| formula | symmetry | case | functional | result | expt. |
|---|---|---|---|---|---|
| KCuHfS3 | Cmcm, no. 63 | gap: HSE06, wavelength: 589, thickness: 500 | an independent-particle absorption spectrum (r2SCAN, shifted to HSE06's gap) | computed energy of the absorption threshold above the fundamental gap 0.07 eV; refractive index at 589 nm 2.77; Δn(589 nm) 0.507 | - |
| CuFeCl4 | C2/c, no. 15 | gap: HSE06, wavelength: 589, thickness: 500 | an independent-particle absorption spectrum (r2SCAN+U, shifted to HSE06's gap) | computed energy of the absorption threshold above the fundamental gap 0.16 eV; polarization anisotropy of the absorption onset 0.05 eV; optical absorption coefficient α at 589 nm 3.06 per μm; theoretical maximum solar cell efficiency for a film 500 nm thick 23.5 %; refractive index at 589 nm 1.59; Δn(589 nm) 0.644 | - |
| NaScP2Se6 | P-31c, no. 163 | gap: G0W0, wavelength: 365, thickness: 500 | an independent-particle absorption spectrum (r2SCAN, shifted to G0W0's gap) | computed energy of the absorption threshold above the fundamental gap 0.02 eV; refractive index at 365 nm 2.97; Δn(365 nm) 0.538 | - |
| vacancy-ordered double perovskite cesium hexabromoplatinate(IV) | - | gap: HSE06, wavelength: 589, thickness: 500 | an independent-particle absorption spectrum (r2SCAN+rVV10, shifted to HSE06's gap) | computed energy of the absorption threshold above the fundamental gap 0.58 eV; polarization anisotropy of the absorption onset 0.00 eV; optical absorption coefficient α at 589 nm 0.00 per μm; theoretical maximum solar cell efficiency for a film 500 nm thick 6.4 %; refractive index at 589 nm 2.24; Δn(589 nm) 0.000 | refractive index 1.972 (powder, at 589 nm, grain immersion in white light) |
| RbLu2F7 | Pmmn, no. 59 | gap: HSE06, wavelength: 589, thickness: 500 | an independent-particle absorption spectrum (r2SCAN+rVV10, shifted to HSE06's gap) | computed energy of the absorption threshold above the fundamental gap 0.32 eV; polarization anisotropy of the absorption onset 0.46 eV; optical absorption coefficient α at 589 nm 0.00 per μm; theoretical maximum solar cell efficiency for a film 500 nm thick 0.0 %; refractive index at 589 nm 1.60; Δn(589 nm) 0.029 | - |
| RbKO | Pnma, no. 62 | gap: HSE06, wavelength: 589, thickness: 500 | an independent-particle absorption spectrum (r2SCAN+rVV10, shifted to HSE06's gap) | computed energy of the absorption threshold above the fundamental gap 0.33 eV; polarization anisotropy of the absorption onset 0.15 eV; optical absorption coefficient α at 589 nm 0.00 per μm; theoretical maximum solar cell efficiency for a film 500 nm thick 0.0 %; refractive index at 589 nm 1.82; Δn(589 nm) 0.032 | - |
| Lu3H2O3F | P42mc, no. 105 | gap: HSE06, wavelength: 589, thickness: 500 | an independent-particle absorption spectrum (r2SCAN+rVV10, shifted to HSE06's gap) | computed energy of the absorption threshold above the fundamental gap 0.60 eV; polarization anisotropy of the absorption onset 0.01 eV; optical absorption coefficient α at 589 nm 0.00 per μm; theoretical maximum solar cell efficiency for a film 500 nm thick 0.0 %; refractive index at 589 nm 2.03; Δn(589 nm) 0.013 | - |
| LaTeI | P21/c, no. 14 | gap: HSE06, wavelength: 589, thickness: 500 | an independent-particle absorption spectrum (r2SCAN+D4, shifted to HSE06's gap) | computed energy of the absorption threshold above the fundamental gap 0.08 eV; polarization anisotropy of the absorption onset 0.47 eV; optical absorption coefficient α at 589 nm 0.00 per μm; theoretical maximum solar cell efficiency for a film 500 nm thick 15.1 %; refractive index at 589 nm 2.85; Δn(589 nm) 0.378 | - |
| CuSi2P3 | Cc, no. 9 | gap: HSE06, wavelength: 589, thickness: 500 | an independent-particle absorption spectrum (r2SCAN, shifted to HSE06's gap) | computed energy of the absorption threshold above the fundamental gap 0.90 eV; polarization anisotropy of the absorption onset 0.11 eV; optical absorption coefficient α at 589 nm 7.21 per μm; theoretical maximum solar cell efficiency for a film 500 nm thick 13.3 %; refractive index at 589 nm 4.23; Δn(589 nm) 0.518 | - |
| Cs3MgBr5 | I4/mcm, no. 140 | gap: HSE06, wavelength: 589, thickness: 500 | an independent-particle absorption spectrum (r2SCAN+rVV10, shifted to HSE06's gap) | computed energy of the absorption threshold above the fundamental gap 0.14 eV; polarization anisotropy of the absorption onset 0.04 eV; optical absorption coefficient α at 589 nm 0.00 per μm; theoretical maximum solar cell efficiency for a film 500 nm thick 0.0 %; refractive index at 589 nm 1.72; Δn(589 nm) 0.003 | - |
| vacancy-ordered double perovskite Cs2PdI6 | - | gap: HSE06, wavelength: 589, thickness: 500 | an independent-particle absorption spectrum (r2SCAN, shifted to HSE06's gap) | computed energy of the absorption threshold above the fundamental gap 0.60 eV; polarization anisotropy of the absorption onset 0.00 eV; optical absorption coefficient α at 589 nm 45.80 per μm; theoretical maximum solar cell efficiency for a film 500 nm thick 14.1 % | - |
| AgCoS2 | R-3m, no. 166 | gap: HSE06, wavelength: 2000, thickness: 500 | an independent-particle absorption spectrum (r2SCAN+rVV10, shifted to HSE06's gap) | computed energy of the absorption threshold above the fundamental gap 1.23 eV; polarization anisotropy of the absorption onset 0.00 eV | - |